DFT results

When TlFeO(CO3) [No. 29] is calculated with r²SCAN+U, the net spin moment is 0.00 μB per atom.
We ran r2SCAN on Al2B [P-3m1] and found that its V/N is 12.5 A^3/atom.
When zinc-blende manganese monoxide is calculated with r²SCAN+U, the maximum local moment m_max is 3.99 μ_B, the μ_0M_s is 0.00 T and the energy of the lowest non-ferromagnetic order relative to the ferromagnetic state is -178 meV per magnetic atom. When MnO (Fm-3m) is measured, the ordered moment is 5 μB (for Mn, neutron diffraction).
When Os2Si [No. 12] is calculated with r2SCAN, the V/N is 13.6 A^3/atom.
We ran r2SCAN on Ba2ThGeO6 [Fm-3m] and found that its modulus of rigidity (G) is 70 GPa and its modulus of elasticity is 182 GPa.
We ran r2SCAN on Lu2Fe3CoSi4 [No. 129] and found that its V/N is 14.7 A^3/atom.
When Ca2Fe6O11 [No. 166] is calculated with HSE06, the computed smallest valence-to-conduction band separation at the same k-point is 4.14 eV.
When the (110) CeSm2Ru2 surface [No. 15] is calculated with r2SCAN (remark: perhaps lowered by a distortion), the surface energy per unit area is 1.15 J m-2.
We ran r2SCAN on HfZr8Os3B12 [No. 25] and found that its K0 is 238 GPa.
When ScHfFe6 [P-6m2] (double counting: fixed, bands: r2scan, kelvin: 600) is calculated with r²SCAN+DMFT at 600 K with a fixed double counting, the magnetic-ion contribution to the states at the poorer edge of the DMFT gap (0 if there is no gap or a wide band sets it) is 0.00 %.
We ran r²SCAN+U+rVV10 on K2Fe2O(BO3)2 [No. 150] and found that its V/N is 14.4 A^3/atom. In experiments on it, the volume is 14.46 Å³/atom (93 K, diffraction).
When Zn3InGaN4 [No. 1] is calculated with r2SCAN, the density is 6.13 g/cm³, the energy relative to competing phases is 29 meV/atom and the cohesive energy (E_coh) is 3.36 eV atom⁻¹.